Calculated properties

* tetragonal Zr3HfO8 in P-4m2, #115, +1.2% strain applied along the [001] axis: PBEsol mean electron mass 0.88 m_e
* trigonal Hg3S2Se in P3m1, #156: Stillinger-Weber (force field) (remark: without LO-TO splitting) top optical phonon 343 cm-1
* orthorhombic Ni4MgO6 in Cmcm, #63: r2SCAN largest spin moment on one atom 1.410 μB
* tetragonal Ga2AgHf in P4/mmm, #123: revTPSS density of states within about 0.2 eV of the Fermi level 0.320 states/eV per atom, mean Fermi velocity 7.217 10⁵ m/s
* rhombohedral AlGaO3 in R-3c, #167: PBE mean electron mass 0.30 m_e
* TiTaNbC3 in Pm, +4.5% shear strain between [001] and [100]: r2SCAN mean distance to the nearest neighbour 2.183 Å, shortest distance from Ti to its first shell of neighbours 2.171 Å, longest distance from Ti to its first shell of neighbours 2.275 Å
* cubic ZrSe2 in Fm-3m, #225: PBEsol volume 23.2 Å³/atom
* Pb3Ge2Sn in P3m1: revPBE+SOC density of states within about 0.2 eV of the Fermi level 0.218 states/eV per atom
* half-Heusler YNiBi in F-43m: PBEsol volume 21.7 Å³/atom
* monoclinic Sn2S3Se in Cm, #8, Cm ordering, 42% unlike pairs: LDA volume 22.5 Å³/atom
* rhombohedral TiScO3 in R-3c, #167: HSE06 net moment 0.20 μB/atom
* rhombohedral CdCl2 in R-3m, #166: r2SCAN+rVV10 volume 24.7 Å³/atom; vs measured: volume = 24.94 Å³/atom (diffraction)